With r²SCAN+rVV10, we obtain for NbSn3S8 (P-3m1) (remark: without LO-TO splitting) an ω_max(Γ) of 341 cm^-1. With TPSS, we obtain for Al4Pb (I4/m) a volume per atom of 19.9 Å³ per atom. Calculations on Be2Cd2SeTe3 (Fmm2) with DFT-PBEsol yield a n_avg (long-wavelength limit, mean over directions) of 2.847. Calculations on LaYInZn (F-43m) with DFT (LDA) yield an enthalpy of formation of -0.42 eV/atom. With DFT-HSE06, we obtain for zinc selenide (R3m) (under biaxial strain of +2% in the (0001) plane, other dimensions fixed) a calculated bandgap of 2.15 eV. In experiments on unstrained ZnSe (F-43m), the band gap is 2.7 eV (bulk). Calculations on MgTaCo2 (P4/mmm) with DFT-PBEsol (remark: without LO-TO splitting) yield an ω_max(Γ) of 312 cm^-1. With MACE-MPA-0 (machine-learned potential), we obtain for NaInGeO4 (I-4) a bulk modulus K of 48 GPa. With DFT-PBEsol, we obtain for KRbSrZn2Se4 (Cm) a m_e* of 0.21 m0. Calculations on mercurous fluoride (I4/mmm) with r²SCAN+rVV10 (remark: without LO-TO splitting) yield an ω_max(Γ) of 341 cm^-1. Calculations on δ-AuSn (P63/mmc) with SCAN yield a volume per atom of 22.3 Å³ per atom. Experimentally, it has a volume of 22.35 Å³/atom (diffraction). Calculations on WAl3 (Pm-3m) with DFT-r2SCAN (remark: without LO-TO splitting) yield an ω_max(Γ) of 360 cm^-1. Calculations on BaCa2Sb2 (P-3m1) with DFT-r2SCAN yield a calculated density of 3.902 g/cc, a mean nearest-neighbor separation of 3.247 angstrom, a length of lattice vector a of 5.195 angstrom, a c lattice constant of 8.395 angstrom and an average Sb-site bond length (4 nearest neighbors) of 3.167 angstrom. With DFT-PBEsol, we obtain for Na2PbGeTe3Se (Cm) a m_e* of 0.34 m0. With DFT-r2SCAN, we obtain for Mg2CdHgTe4 (P3m1) a volume per atom of 34.6 Å³ per atom. With DFT-HSE06, we obtain for Ag3CuCl4 (I-42m) a calculated lowest direct band-gap energy E_dir of 2.181 eV. With DFT-HSE06, we obtain for BaCdAl2Si (Imm2) a calculated bandgap of 0.00 eV. Calculations on CuHg2GaTe4 (I-42m) with r²SCAN+D3(BJ)-ATM yield a volume per atom of 30.8 Å³ per atom. With DFT (LDA), we obtain for Zr4CN3 (Pm-3m) an enthalpy of formation of -1.92 eV/atom. With DFT-HSE06, we obtain for SnGe2C (R3m) (+2% biaxial strain in the (0001) plane, other dimensions held) a calculated bandgap of 0.00 eV. Calculations on CdMn2ZrO6 (R3) with N12-SX yield a calculated bandgap of 2.01 eV. Calculations on LiAgZnBr4 (I-4) with DFT (LDA) yield an enthalpy of formation of -1.12 eV/atom. Calculations on silver (Fm-3m) (-0.75% biaxial strain parallel to (110)) with r²SCAN+D4 yield a volume per atom of 16.9 Å³ per atom. When unstrained Ag (Fm-3m) is measured, the volume is 17.06 Å³/atom (diffraction). Calculations on Zr2VFe3 (R-3m) (at 8 gigapascals) with DFT-PBEsol yield a calculated bandgap of 0.00 eV. With HSE06+D3(BJ), we obtain for Ge4SF6 (R3) (at 4.5 GPa) a calculated bandgap of 3.77 eV. With DFT-r2SCAN, we obtain for Hg2PbSSe2 (P3m1) (remark: without LO-TO splitting) an ω_max(Γ) of 261 cm^-1. With vdW-DF-C09, we obtain for zinc tin antimonide (I-42d) (remark: without LO-TO splitting) an ω_max(Γ) of 218 cm^-1. With LAK, we obtain for InAl2Sn (Fm-3m) (same cell size and shape as InGa2Sn) (remark: doubtful) a density of states N(E) averaged over approximately E_F ± 0.2 eV of 0.441 states/eV per atom and an average Fermi velocity of 12.51 10⁵ m/s. Calculations on Hg4MgSe4Te (Imm2) with r²SCAN+rVV10 yield an enthalpy of formation of -0.41 eV/atom. With DFT-PBEsol, we obtain for ZnHgO2 (C2/c) (-1.5% biaxial strain parallel to (001)) a strain energy of 2.207 meV atom⁻¹ and a mean in-plane stress σ_∥ (positive = tensile) of -1.702 GPa. With CHGNet 0.3.0 (machine-learned potential), we obtain for BaCrF6 (R-3m) a volume per atom of 14.9 Å³ per atom. In the lab, BaCrF6 (R-3m) shows a volume of 13.83 Å³/atom (diffraction). Calculations on CaZr2TeO8 (Cmmm) (under biaxial strain of +3% in the (001) plane, other dimensions fixed) with DFT-HSE06 (remark: without LO-TO splitting) yield an ω_max(Γ) of 739 cm^-1. Calculations on Hf3CO2 (Immm) (+2% biaxial strain parallel to (001)) with DFT-HSE06 (remark: without LO-TO splitting) yield an ω_max(Γ) of 702 cm^-1.